DFT results

We ran DFT (PBE) on MoNbTi₂N₄ (P3m1) (+0.5% uniaxial strain along [1-100]) and found that its DOS within ~0.2 eV of E_F is 0.651 states/eV per atom, its E_strained − E_unstrained is 0.261 meV/atom and its axial stress under uniaxial loading (tensile positive) is 1.812 GPa.
We ran DFT (PBE) on hcp copper and found that its DOS within ~0.2 eV of E_F is 0.332 states/eV per atom, its mean carrier speed at the Fermi energy is 9.613 10⁵ m/s, its arithmetic mean of the Voigt and Reuss shear moduli is 49.56 GPa, its Hill-averaged Young's modulus is 132.8 GPa, its C11 is 209.7 GPa and its C12 is 118.1 GPa. Measurements on Cu (fcc, Fm-3m) find a shear modulus of 48.3 GPa and a Young's modulus of 130 GPa.
We ran WC on BaPtGe (P-6m2) and found that its DOS within ~0.2 eV of E_F is 0.851 states/eV per atom.
When WZr (Cmmm) is calculated with DFT-LDA, the DOS within ~0.2 eV of E_F is 1.144 states/eV per atom and the mean carrier speed at the Fermi energy is 5.430 10⁵ m/s.
We ran DFT-LDA on PbAg₂GeO₄ (P3̄m1) (at 4 GPa) and found that its DOS within ~0.2 eV of E_F is 0.359 states/eV per atom.
We ran rev-vdW-DF2 on HgAc₄LiGe₂ (R3̄m) (+2% uniaxial strain along [0001]) and found that its DOS within ~0.2 eV of E_F is 0.987 states/eV per atom.
We ran DFT (PBE) on TaHfSiGe (Pmm2) (at 16 GPa) and found that its DOS within ~0.2 eV of E_F is 0.431 states/eV per atom.
When rock salt erbium monoantimonide (Fm3̄m) is calculated with revPBE, the DOS within ~0.2 eV of E_F is 8.351 states/eV per atom, the mean carrier speed at the Fermi energy is 0.432 10⁵ m/s, the spin polarisation of the electronic states near the Fermi level is -94.53 % and the maximum local spin moment is 2.530 μB. Experimentally, it has an ordered moment of 7 μB (powder, for Er, neutron diffraction).
When WMo (Cmmm) (+4.5% shear strain between [100] and [001]) is calculated with DFT (PBEsol), the DOS within ~0.2 eV of E_F is 0.543 states/eV per atom, the E_strained − E_unstrained is 12.81 meV/atom and the shear stress σ_s is 5.864 GPa.
When Ru₂MoTiN₂ (P4mm) is calculated with DFT (PBEsol), the DOS within ~0.2 eV of E_F is 0.769 states/eV per atom.
We ran DFT (r2SCAN) on Re₂Se₃Te (P3m1) (on the lattice of W2Se3Te) and found that its DOS within ~0.2 eV of E_F is 0.623 states/eV per atom, its spin polarisation of the electronic states near the Fermi level is 36.16 % and its maximum local spin moment is 0.717 μB.
When titanium disulphide (TiS₂) (P3̄m1) (+3% biaxial strain in the (0001) plane, other dimensions held) is calculated with DFT (PBEsol) (remark: doubtful), the DOS within ~0.2 eV of E_F is 0.149 states/eV per atom.
When In₃Ni₂ (P3̄m1) (at 16 GPa) is calculated with PBE+SOC, the DOS within ~0.2 eV of E_F is 0.294 states/eV per atom.
We ran LAK on Bi2TiAlO6 (P4/mmm) and found that its DOS within ~0.2 eV of E_F is 0.371 states/eV per atom.
We ran PBE+D3(BJ) on Al₅Cu₄Ag (C2/m) (+2.4% uniaxial strain along [010]) and found that its DOS within ~0.2 eV of E_F is 0.216 states/eV per atom, its E_strained − E_unstrained is 4.075 meV/atom and its axial stress under uniaxial loading (tensile positive) is 3.913 GPa.
When CsCl-type TlY (Pm-3m) is calculated with DFT (PBE), the DOS within ~0.2 eV of E_F is 0.683 states/eV per atom, the mean carrier speed at the Fermi energy is 3.608 10⁵ m/s, the polarization-averaged intraband plasma energy is 3.934 eV and the ⟨ρλ⟩ (orientational average) is 20.31 10⁻¹⁶ Ω m².
When Fe₂BiRuO₆ (R3) is calculated with rSCAN, the DOS within ~0.2 eV of E_F is 0.214 states/eV per atom, the spin polarisation of the electronic states near the Fermi level is -80.83 % and the maximum local spin moment is 3.890 μB.
When FeNi (Pm-3m) (on the lattice of FePd) is calculated with DFT (PBEsol), the DOS within ~0.2 eV of E_F is 1.824 states/eV per atom, the mean carrier speed at the Fermi energy is 2.439 10⁵ m/s, the spin polarisation of the electronic states near the Fermi level is -80.35 % and the maximum local spin moment is 2.974 μB. Measurements on unstrained Fe0.5Ni0.5 (alloy, Fm-3m) find an ordered moment of 2.54 μB (single crystal, for Fe, 300 K, disordered, neutron scattering).
We ran DFT (PBE) on V (Im-3m) (+1% biaxial strain in the (110) plane) and found that its DOS within ~0.2 eV of E_F is 1.715 states/eV per atom, its mean carrier speed at the Fermi energy is 4.043 10⁵ m/s, its E_strained − E_unstrained is 1.391 meV/atom and its average in-plane stress (tensile positive) is 1.438 GPa.
We ran SCAN on Pt₅Ba (P6/mmm) (+0.75% biaxial strain in the (0001) plane) and found that its DOS within ~0.2 eV of E_F is 0.514 states/eV per atom.
We ran MS2 on bcc gold (remark: doubtful) and found that its DOS within ~0.2 eV of E_F is 0.277 states/eV per atom.
When NiFeMn₂ (P4/mmm) (-1.5% biaxial strain in the (100) plane) is calculated with DFT (PBE), the DOS within ~0.2 eV of E_F is 0.970 states/eV per atom, the mean carrier speed at the Fermi energy is 2.382 10⁵ m/s, the spin polarisation of the electronic states near the Fermi level is 26.27 % and the maximum local spin moment is 2.713 μB.
We ran DFT (PBE) on PbCdLa₂ (Amm2) and found that its DOS within ~0.2 eV of E_F is 1.387 states/eV per atom and its mean carrier speed at the Fermi energy is 1.802 10⁵ m/s.
We ran DFT (PBEsol) on Cr₂WTiC₂ (P4mm) (+1.5% uniaxial strain along [110]) and found that its DOS within ~0.2 eV of E_F is 0.603 states/eV per atom, its E_strained − E_unstrained is 4.010 meV/atom and its axial stress under uniaxial loading (tensile positive) is 8.174 GPa.